Within r²SCAN, PbHgSeTe (#187) (fixed SnHgSeTe cell) is found to have a DOS within ~0.2 eV of E_F of 0.176 states/eV per atom.
2H-tungsten(IV) selenide (ε_biax = +1.5% in the (0001) plane) was studied in PET-OMat-S+D3(BJ) (machine-learned potential), where its softest optical mode frequency at q = 0 (negative if unstable) equals 21.93 cm-1.
Within HISS, ScPt3Al2 (P4/mmm) is found to have a DOS within ~0.2 eV of E_F of 0.326 states/eV per atom.
Within DFT-LDA, InAlO₃ (#148) is found to have a calculated direct band gap of 3.043 eV.
TaPt (#123) was studied in EAM (force field) (remark: doubtful: it relaxed to a cell whose proportions differ from the given one's by over 8%), where its softest optical mode frequency at q = 0 (negative if unstable) equals 70.26 cm-1.
Na₃Ba₃P₂Sb (#189) was studied in r2SCAN+D4, where its ΔH_f equals -0.99 eV/atom.
Within HSE, NbNiGe (#139) is found to have a DOS within ~0.2 eV of E_F of 0.519 states/eV per atom.
Measurements on BaMn2Sb2 (I4/mmm) find an ordered moment of 3.83 μB (tetragonal ThCr2Si2-type, single crystal, for Mn, 6 K, single-crystal neutron diffraction). Within MS-B86bl, BaMn₂Sb₂ (#139) (remark: not the ground state) is found to have a DOS within ~0.2 eV of E_F of 0.739 states/eV per atom, a degree of spin polarisation around E_F of -35.68 % and a largest local magnetic moment (spin contribution) of 3.755 μB.
GeSi9 (R3m) was studied in rev-vdW-DF2 (remark: doubtful: it includes the strain energy of another functional's geometry), where its ΔH_f equals 0.01 eV/atom.
Rb₂TeCl₄I₂ (#87) was studied in MACE-MPA-0 (machine-learned potential), where its ΔH_f equals -1.27 eV/atom.
Within vdW-DF-cx, NbPt₂ (#191) (under 12 GPa pressure) (remark: without LO-TO splitting) is found to have a highest optical phonon frequency at Γ of 210 cm-1.
Within DFT-LDA, CdSn₃Se₄ (#123) (+4.5% [100]/[001] shear strain) is found to have a DOS within ~0.2 eV of E_F of 0.120 states/eV per atom.
Within HSE, Pb2MgSSe2 (Imm2) is found to have a volume per atom of 25.5 Å3/atom.
Within MS0, CsKNa2Te2 (P4mm) is found to have a volume per atom of 38.3 Å3/atom.
Within AM05, ordered Ba₀.₅Sr₀.₂₅Ca₀.₂₅Se (#10) is found to have a volume per atom of 31.7 Å3/atom.
Ag₄CuAu₃Bi₄ (#121) was studied in MACE-MPA-0 (machine-learned potential), where its softest optical mode frequency at q = 0 (negative if unstable) equals 13.76 cm-1.